With GGA-PBEsol, we obtain for trigonal Cs₂PdTeO₆ [P3̄m1, #164] a volume of 18.9 Å³/atom.
With r²SCAN, we obtain for A-type Y2O3 [P-3m1] a volume of 13.5 Å³/atom. In experiments on Y2O3 (Ia-3), the volume is 14.91 Å³/atom (diffraction).
With GGA-PBEsol, we obtain for LaNi7O12 [Im-3] (remark: doubtful) a volume of 9.1 Å³/atom.
With HISS, we obtain for AgSn4 [Ccce] a volume of 25.4 Å³/atom.
With r2SCAN+SOC, we obtain for Pd2Al [C2/m] a volume of 14.4 Å³/atom.
Calculations on orthorhombic Mo₃VTe₈ [Pmm2, #25] with r2SCAN+rVV10 yield a volume of 25.7 Å³/atom.
With GGA-PBEsol, we obtain for rhombohedral In₇PAs₆ [R3m, #160] a volume of 27.8 Å³/atom.
With TPSS, we obtain for VMo3 [Fm-3m] (at 7.5 GPa) a volume of 14.6 Å³/atom.